r²SCAN run on trigonal Zr₂Si₃C₅ (space group P3m1) finished: calculated minimum direct band gap = 1.128 eV
PBEsol run on hexagonal Ga₃N₂P (space group P6₃mc), at 6 GPa finished: ΔV/V_0 = -4.115 %
PBEsol run on tetragonal SnFe₂PbO₆ (space group P4/mmm), at 1.5 GPa finished: lattice parameter a = 3.789 Å, c = 7.571 Å, crystallographic density D_x = 8.150 g/cm³, mean NN distance = 2.042 Å
MACE-MPA-0 (machine-learned potential) run on orthorhombic W₂V (space group Fmmm), -1.6% biaxial strain in the (001) plane finished: energy relative to the unstrained structure = 13.01 meV per atom, average of the two in-plane principal stresses (tension taken as positive) = -8.680 GPa
MACE-MPA-0 (machine-learned potential) run on ZrSiO4 (space group F-43m) finished: ΔE_f = -3.1 eV per atom; vs measured: ZrSiO4 (tetragonal, I41/amd): formation enthalpy = -1990 kJ/mol, or -3.437 eV/atom
PBEsol run on tetragonal BaLi₂I₄ (space group P4̄2m) finished: average electron effective mass = 0.36 m0
PET-OMat-S (machine-learned potential) run on monoclinic PtFeGeSi (space group P2₁) finished: min. optical phonon freq. at Γ (imag. as negative) = 60.04 cm^-1
PBEsol run on orthorhombic GeTiO₃ (space group Amm2) finished: harmonic mean of the directional hole effective masses = 0.751 m0
MACE-MPA-0 (machine-learned potential) run on tetragonal FeMnSr₂O₆ (space group P4/mmm) finished: cell volume per atom = 12 Å³ per atom
PBE run on tetragonal Al₂FeLaO₆ (space group P4/mmm) finished: largest single-site spin moment (m_max) = 3.810 μB
PBEsol run on Sc5InN6 (space group P2/m) finished: cell volume per atom = 11 Å³ per atom
r²SCAN run on orthorhombic InB₅N₃P₃ (space group Amm2) (remark: doubtful: it includes the strain energy of another functional's geometry) finished: ΔE_f = 0.0 eV per atom
rev-vdW-DF2 run on InGaSe2 (space group P63mc) finished: calculated minimum direct band gap = 0.270 eV
PBE run on tetragonal VTaO₅ (space group I4mm) finished: cell volume per atom = 17 Å³ per atom; vs measured: VTaO5 (Pnma): volume = 16.19 Å³/atom (diffraction)
r²SCAN run on nickel dichloride, two-dimensional structure, +1.2% biaxial strain in its plane finished: magnetization M = 0.7 Bohr magnetons per atom
PBEsol run on cubic perovskite strontium hafnium oxide finished: calculated minimum direct band gap = 4.072 eV; vs measured: SrHfO3 (Pnma): band gap = 6.1 eV (film, spectroscopic ellipsometry)
PBEsol run on tetragonal TaPb₂LuO₆ (space group P4/mmm) finished: calculated minimum direct band gap = 1.009 eV
GFN1-xTB (tight binding) run on trigonal ScIn₅N₆ (space group P31m) (remark: without LO-TO splitting) finished: highest optical phonon frequency at Γ = 542 cm^-1
PBEsol run on trigonal SnSiGe₂ (space group P31m), +3% biaxial strain in the (0001) plane finished: calculated bandgap = 0.0 eV
PBEsol run on rock-salt SrTe (space group Fm-3m), +1.6% biaxial strain in the (001) plane (remark: without LO-TO splitting) finished: highest optical phonon frequency at Γ = 129 cm^-1
PBE run on RhNiAuZn (space group F-43m) finished: magnetization M = 0.2 Bohr magnetons per atom
MACE-MPA-0 (machine-learned potential) run on tetragonal LuLaMgS₄ (space group I4mm) finished: min. optical phonon freq. at Γ (imag. as negative) = -109.5 cm^-1
PBEsol run on trigonal GeSi₄C (space group P3m1), +1% biaxial strain in the (0001) plane finished: lattice parameter a = 3.648 Å, c = 9.012 Å, crystallographic density D_x = 3.150 g/cm³, mean NN distance = 2.143 Å, minimum first-shell distance around Si = 1.902 Å, distance from Si to its farthest first-shell neighbor = 2.381 Å
PET-OMat-S (machine-learned potential) run on hexagonal Nb₄C₃Al (space group P6₃/mmc) finished: ΔE_f = -0.6 eV per atom